DFT results

rhombohedral MgZnSe<sub>2</sub> in R3m
functional: DFT (PBEsol)
G<sub>Hill</sub>: 19.87 GPa
polycrystalline Young's modulus (Hill): 53.19 GPa
elastic modulus C<sub>11</sub>: 87.02 GPa
elastic modulus C<sub>12</sub>: 40.34 GPa
elastic modulus C<sub>13</sub>: 35.64 GPa

orthorhombic Ba<sub>2</sub>LaTaO<sub>6</sub> in Amm2
functional: DFT (PBE)
m<sub>e</sub>*: 0.94 m0

orthorhombic Na<sub>2</sub>ZnBr<sub>4</sub> in Pnma
functional: HSE06@PBE
calculated band-gap energy: 5.02 eV

tetragonal YSi<sub>2</sub>TaO<sub>8</sub> in I-4m2
functional: mBJ
m<sub>e</sub>*: 2.95 m0

orthorhombic MnFe<sub>2</sub>Pt<sub>3</sub>Ni<sub>6</sub> in Pmm2, +1.2% biaxial strain in the (100) plane
functional: AM05
DOS within ~0.4 eV of E<sub>F</sub>: 0.851 states/eV per atom
near-E<sub>F</sub> spin polarization: -34.72 %
highest spin moment of any atom: 3.417 μ_B

cubic InB<sub>3</sub>N<sub>4</sub> in P-43m
functional: MACE-MPA-0 (machine-learned potential)
ΔE<sub>f</sub>: -0.14 eV atom⁻¹

rutile TiO<sub>2</sub>, at 12 GPa
functional: DFT-LDA
volume per atom: 9.6 Å³/atom
expt.: TiO2 (P42/mnm) at ambient pressure: volume = 10.39 Å³/atom (300 K, diffraction)

rhombohedral PbSnS<sub>2</sub> in R-3m
functional: DFT (PBE)
G<sub>Hill</sub>: 30.95 GPa
polycrystalline Young's modulus (Hill): 77.67 GPa
elastic modulus C<sub>11</sub>: 91.79 GPa
elastic modulus C<sub>12</sub>: 27.31 GPa
elastic modulus C<sub>13</sub>: 39.26 GPa
elastic modulus C<sub>33</sub>: 79.89 GPa

tetragonal Ca<sub>2</sub>MoFeSi<sub>2</sub> in P-4m2
functional: DFT (PBEsol)
volume per atom: 19.5 Å³/atom

tetragonal MnSn<sub>2</sub> in I4/mcm
functional: DFT (PBE)
net magnetization: 0.73 μB/atom

TaVMoO8 in Cm
functional: DFT (PBEsol)
volume per atom: 13.2 Å³/atom

trigonal MoSi<sub>2</sub>C<sub>3</sub> in P3m1
functional: DFT (PBEsol)
remark: doubtful: the average over energy may be far from the value at the Fermi level itself, and can even change the other way
DOS within ~0.4 eV of E<sub>F</sub>: 0.360 states/eV per atom